Task: estimate the SCAN result for HfTaC2 (R-3m).
Answer: density of states within about 0.2 eV of the Fermi level 0.273 states/eV per atom and mean Fermi velocity 7.674 10⁵ m/s

Q: What does GGA-PBEsol give for Ti3Ta3C4Si2 (P3m1) (+4.5% biaxial strain in the (10-10) plane)?
A: The lattice constant c is 18.48 Å, the density is 8.508 g/cm³, the mean distance to the nearest neighbour is 2.231 Å, the shortest distance from Ta to its first shell of neighbours is 2.141 Å, the longest distance from Ta to its first shell of neighbours is 2.269 Å and the strain normal to the (10-10) plane is -3.567 %.

Task: estimate the PBE+D4 result for gray As (R-3m) (+2.4% uniaxial strain along [1-100]) (remark: without LO-TO splitting).
Answer: highest zone-center phonon 234 cm⁻¹
In the lab, unstrained As (R-3m) shows a highest zone-centre phonon of 255.7 cm⁻¹ (single crystal, Raman scattering at room temperature).

Q: What does r²SCAN give for PbHgSSe (P3m1)?
A: The computed band gap is 0.72 eV.